DFT results

Calculations on Ba2SrLu4O9 (R32) (at 15 GPa) with DFT (r2SCAN) yield a unit cell dimension a of 5.785 Å, a c-axis lattice parameter of 23.94 Å, a density of 8.662 g/cm3, an average nearest-neighbour interatomic distance of 2.188 Å, a shortest Ba nearest-neighbour distance of 2.630 Å and a longest Ba bond length in the first coordination shell of 2.735 Å.

Calculations on Ba2PBr (No. 166) with DFT (r2SCAN) yield an average volume per atom of 37.6 A^3/atom.

With PET-OMat-S (machine-learned potential), we obtain for YLuCu2Si2 (No. 187) a bulk modulus of 95 GPa.

Experimentally, CaTe (Fm-3m) has a volume of 31.93 Å³/atom (diffraction). With DFT-LDA, we obtain for CaTe (R-3m) an average volume per atom of 39.0 A^3/atom.

Calculations on Mg4WTe3O16 (No. 5) (under biaxial strain of -1% in the (001) plane) with DFT (PBEsol) yield a ΔE vs. the undeformed cell of 2.073 meV per atom and an avg. in-plane stress (+ = tension) of -2.700 GPa.

With PET-OMAD-S (machine-learned potential), we obtain for Cd3Hg4STe6 (No. 160) an average volume per atom of 33.0 A^3/atom.

With DFT (PBEsol), we obtain for BaSnCuSe3 (No. 11) (under biaxial strain of -2% in the (010) plane) an electronic density of states near the Fermi level (within about 0.4 eV) of 0.400 states/eV per atom, a ΔE vs. the undeformed cell of 3.799 meV per atom and an avg. in-plane stress (+ = tension) of -1.333 GPa.

In experiments on unstrained Cu2HgGeS4 (high-temperature orthorhombic, Pmn21), the band gap is 1.6 eV. With DFT (PBEsol), we obtain for stannite Cu2HgGeS4 (No. 121) (under biaxial strain of -1% in the (110) plane) (remark: doubtful: the gap is so narrow that the bands may be crossed or inverted) a theoretical bandgap energy of 0.02 eV.

Calculations on C8H8ClNO6 (No. 2) with DFT-LDA yield an electron band mass of 3.57 mₑ.

Calculations on Ag3POSe3 (No. 8) with hybrid DFT (HSE06) yield a formation energy of -0.45 eV per atom.

With SevenNet-l3i5 (machine-learned potential), we obtain for Ca2Ag7AuP4 (No. 6) (under biaxial strain of +1.2% in the (001) plane) an average volume per atom of 19.4 A^3/atom.

Calculations on BeCdHgSe3 (P3m1) with DFT (PBEsol) (remark: doubtful: the gap is so narrow that the bands may be inverted) yield a hole effective mass (harmonic mean over directions) of 0.103 mₑ.